Calculated properties

tetragonal ordered InP₀.₈Sb₀.₂ (I4̄m2, no. 119), -1% (001) biaxial strain
functional: HSE06
computed min. direct gap: 0.724 eV

ScInN2 (R3m), -0.5% biaxial strain in the (0001) plane
functional: HSE06
computed min. direct gap: 2.308 eV

tetragonal GeS₂ (I4̄2d, no. 122)
functional: r²SCAN0
computed min. direct gap: 4.761 eV

SrAg2S2 (I41/amd), -2% uniaxial strain along [110]
functional: WC
computed min. direct gap: 1.924 eV

α-Bi₂SeO₅, +1.6% [001] uniaxial strain, lateral dimensions fixed
functional: HSE12+SOC
computed min. direct gap: 4.153 eV

vacancy-ordered double perovskite Rb₂SnBr₆, +1.5% (001) biaxial strain
functional: PBE0@PBE
computed min. direct gap: 3.050 eV

Ga3AlPSb3 (Cm), +1% biaxial strain in the (010) plane
functional: B1WC
computed min. direct gap: 0.710 eV

orthorhombic S (C222₁, no. 20), +1.5% biaxial strain in (001), no Poisson relaxation
functional: LDA
computed min. direct gap: 1.932 eV

rhombohedral LaAlO3 (R-3c), +1.2% uniaxial strain along [1-100]
functional: HSE06
computed min. direct gap: 5.116 eV
observed: unstrained LaAlO3 (perovskite, R-3c): band gap = 5.6 eV

orthorhombic LiO (Pnma, no. 62)
functional: WC
computed min. direct gap: 2.756 eV
observed: LiO (P63/mmc): optical gap = 3.0 eV (powder, 295 K, UV/Vis diffuse reflectance)

ZnSe
functional: HSEsol
computed min. direct gap: 2.283 eV
observed: band gap = 2.82 eV

ZnBiS2Cl (C2/m)
functional: DD-RSH-CAM+SOC
computed min. direct gap: 2.913 eV

Cs3RbS2 (P-4m2), at 0.5 GPa
functional: HSEsol
computed min. direct gap: 2.841 eV

trigonal Ga₃Al₃TeSe₂S₃ (P31m, no. 157), -2% (0001) biaxial strain
functional: DSH+SOC
computed min. direct gap: 2.682 eV

orthorhombic RbSe (Immm, no. 71)
functional: DD-PBE0
computed min. direct gap: 3.547 eV

BaPdF6 (Fm-3m)
functional: DD-RSH-CAM
computed min. direct gap: 9.100 eV